formula, symmetry, system, theory, remark, result, observed
GeSi5N8, Pm, -, LDA, -, distance from nitrogen to the closest atom in its first coordination shell 1.713 Å; maximum first-shell bond length around nitrogen 1.824 Å, -
Y2Fe2O3S3, P-4m2, -, CHGNet 0.3.0 (machine-learned potential), -, average volume per atom 17 Å3/atom, -
Cd2ZnS2Se, P3m1, "+2.25% biaxial strain in the (0001) plane, other dimensions held", PBE, -, harmonic mean of the directional hole effective masses 0.317 m₀, -
Zn2CdSe3, "Cmc2_1, No. 36", keeping the Zn2CdS3 lattice, HSE06@PBE, -, computed bandgap energy 2.6 eV, -
Pb2ZrTiO6, Amm2, "+2.25% biaxial strain in the (001) plane, other dimensions held", PBE, doubtful, electron band mass 0.31 m₀, -
HfSSe, "P3m1, No. 156", +1.5% equibiaxial strain in (0001), PBE+D3(BJ), -, lowest optical phonon frequency at Γ (imaginary shown as negative) 110.6 cm^-1, -
InS, "P-6m2, No. 187", -, PBE+D3(BJ), -, average volume per atom 26 Å3/atom, InS (Pnnm): volume = 23.29 Å³/atom (diffraction)
GeS2, "P4_2/nmc, No. 137", -4.5% equibiaxial strain in (001), LDA, -, computed bandgap energy 1.1 eV, unstrained GeS2 (phase not stated): band gap = 3.4 eV
rock-salt VN, -, -, GFN1-xTB (tight binding), -, average volume per atom 8 Å3/atom, volume = 8.77 Å³/atom (diffraction)
Ge2SnTiO6, "P4/mmm, No. 123", -, PBE0, -, computed bandgap energy 3.6 eV, -
SnSi4Ge5, Imm2, +3% shear strain between [001] and [100], GFN1-xTB (tight binding), -, computed Eg (direct) 0.290 eV, -
Nb2ZrTiO8, "Pmm2, No. 25", -, PBEsol, -, largest atomic spin magnetic moment 0.486 μB, -